First-principles data

SrMgSF2 (P4mm) by DFT-r2SCAN => stiffness coefficient c11 134 GPa, stiffness coefficient c12 46.3 GPa, stiffness coefficient c13 54.2 GPa, stiffness coefficient c33 59.6 GPa, stiffness coefficient c44 25.3 GPa, stiffness coefficient c66 58.4 GPa
Cs2Ca2Be3F12 (P213) by DFT-r2SCAN => stiffness coefficient c11 57.5 GPa, stiffness coefficient c12 15.5 GPa, stiffness coefficient c44 17.8 GPa
Ba2GaSn2 (No. 12) by DFT-r2SCAN => stiffness coefficient c11 47.9 GPa, stiffness coefficient c12 21.1 GPa, stiffness coefficient c13 13.1 GPa, stiffness coefficient c22 50.9 GPa, stiffness coefficient c23 21.2 GPa, stiffness coefficient c33 76.5 GPa
Rb2W2O3(O2)4·3H2O (No. 2) by DFT-r2SCAN => stiffness coefficient c44 13.1 GPa, stiffness coefficient c55 10.7 GPa, stiffness coefficient c66 9.1 GPa, stiffness coefficient c14 0.3 GPa, stiffness coefficient c15 -1.7 GPa, stiffness coefficient c16 -1.9 GPa
HfS3Sc (No. 11) by DFT-r2SCAN => stiffness coefficient c46 13.2 GPa
BaZn2 (C2/c) by DFT-r2SCAN => stiffness coefficient c11 49.1 GPa, stiffness coefficient c12 24.4 GPa, stiffness coefficient c13 29.4 GPa, stiffness coefficient c22 41.8 GPa, stiffness coefficient c23 23.5 GPa, stiffness coefficient c33 41.0 GPa
Al5Fe6V (No. 10) by DFT-r2SCAN => stiffness coefficient c11 263 GPa, stiffness coefficient c12 75.2 GPa, stiffness coefficient c13 3.6 GPa, stiffness coefficient c22 229 GPa, stiffness coefficient c23 67.5 GPa, stiffness coefficient c33 254 GPa
C14H34B18CoOS4 (No. 1) by r²SCAN+rVV10 => stiffness coefficient c11 21.7 GPa, stiffness coefficient c12 8.0 GPa, stiffness coefficient c13 6.9 GPa, stiffness coefficient c22 18.8 GPa, stiffness coefficient c23 5.6 GPa, stiffness coefficient c33 34.7 GPa
Au2CaO16S4 (No. 12) by DFT-r2SCAN => stiffness coefficient c11 53.8 GPa, stiffness coefficient c12 8.3 GPa, stiffness coefficient c13 1.8 GPa, stiffness coefficient c22 124 GPa, stiffness coefficient c23 27.2 GPa, stiffness coefficient c33 58.9 GPa
tetragonal O3PbTi by DFT-r2SCAN => stiffness coefficient c11 220 GPa, stiffness coefficient c12 101 GPa, stiffness coefficient c13 65.2 GPa, stiffness coefficient c33 45.8 GPa, stiffness coefficient c44 51.3 GPa, stiffness coefficient c66 103 GPa [measured: C11 = 237 GPa (tetragonal), C12 = 97 GPa (perovskite, 300 K, Brillouin scattering), C13 = 70 GPa (tetragonal), C33 = 70 GPa (single crystal, Brillouin scattering), C44 = 69 GPa (tetragonal), C66 = 104 GPa (tetragonal)]
La2PSi (No. 63) by r²SCAN+rVV10 => stiffness coefficient c44 24.7 GPa, stiffness coefficient c55 78.6 GPa, stiffness coefficient c66 34.7 GPa
C2H14CuF8N2O4V2 (P-1) by r²SCAN+U+rVV10 => stiffness coefficient c24 -0.4 GPa, stiffness coefficient c25 -1.8 GPa, stiffness coefficient c26 -16.6 GPa, stiffness coefficient c34 -3.7 GPa, stiffness coefficient c35 -3.7 GPa, stiffness coefficient c36 -5.7 GPa
Sr2PdPt2 (Immm) by DFT-r2SCAN => stiffness coefficient c44 23.1 GPa, stiffness coefficient c55 18.0 GPa, stiffness coefficient c66 46.1 GPa
B4Os4Sm (No. 86) by DFT-r2SCAN => stiffness coefficient c11 351 GPa, stiffness coefficient c12 246 GPa, stiffness coefficient c13 198 GPa, stiffness coefficient c33 488 GPa, stiffness coefficient c44 125 GPa, stiffness coefficient c66 128 GPa
C11H6AgNO4 (No. 2) by r²SCAN+rVV10 => stiffness coefficient c44 11.6 GPa, stiffness coefficient c55 5.5 GPa, stiffness coefficient c66 9.4 GPa, stiffness coefficient c14 -2.5 GPa, stiffness coefficient c15 -1.2 GPa, stiffness coefficient c16 3.3 GPa
Ag2GeHgS2Se2 (No. 5) by r²SCAN+rVV10 => stiffness coefficient c11 49.4 GPa, stiffness coefficient c12 31.5 GPa, stiffness coefficient c13 30.2 GPa, stiffness coefficient c22 52.0 GPa, stiffness coefficient c23 39.8 GPa, stiffness coefficient c33 70.7 GPa
PtSe4 (P21/c) by r²SCAN+rVV10 => stiffness coefficient c46 -2.4 GPa
ordered TiTa0.5Nb1.5 (No. 2) by DFT-r2SCAN => stiffness coefficient c44 43.8 GPa, stiffness coefficient c55 38.9 GPa, stiffness coefficient c66 35.2 GPa, stiffness coefficient c14 -0.3 GPa, stiffness coefficient c15 -2.8 GPa, stiffness coefficient c16 -7.1 GPa
Al3Ni2Sr (No. 63) by DFT-r2SCAN => stiffness coefficient c44 75.0 GPa, stiffness coefficient c55 59.5 GPa, stiffness coefficient c66 40.3 GPa
Ga3Rh2Sr (No. 63) by DFT-r2SCAN => stiffness coefficient c11 127 GPa, stiffness coefficient c12 85.0 GPa, stiffness coefficient c13 49.2 GPa, stiffness coefficient c22 160 GPa, stiffness coefficient c23 80.8 GPa, stiffness coefficient c33 222 GPa
C22H32S4 (No. 2) by r²SCAN+rVV10 => stiffness coefficient c11 18.3 GPa, stiffness coefficient c12 4.6 GPa, stiffness coefficient c13 18.7 GPa, stiffness coefficient c22 21.8 GPa, stiffness coefficient c23 4.9 GPa, stiffness coefficient c33 28.2 GPa
AlCuGaZr (No. 47) by DFT-r2SCAN => stiffness coefficient c44 77.3 GPa, stiffness coefficient c55 88.5 GPa, stiffness coefficient c66 96.2 GPa
La3Sb5Sc (No. 193) by r²SCAN+rVV10 => stiffness coefficient c11 115 GPa, stiffness coefficient c12 46.2 GPa, stiffness coefficient c13 32.2 GPa, stiffness coefficient c33 121 GPa, stiffness coefficient c44 34.8 GPa
Ge2Y2Zn (No. 12) by DFT-r2SCAN => stiffness coefficient c11 141 GPa, stiffness coefficient c12 54.8 GPa, stiffness coefficient c13 33.2 GPa, stiffness coefficient c22 151 GPa, stiffness coefficient c23 57.4 GPa, stiffness coefficient c33 166 GPa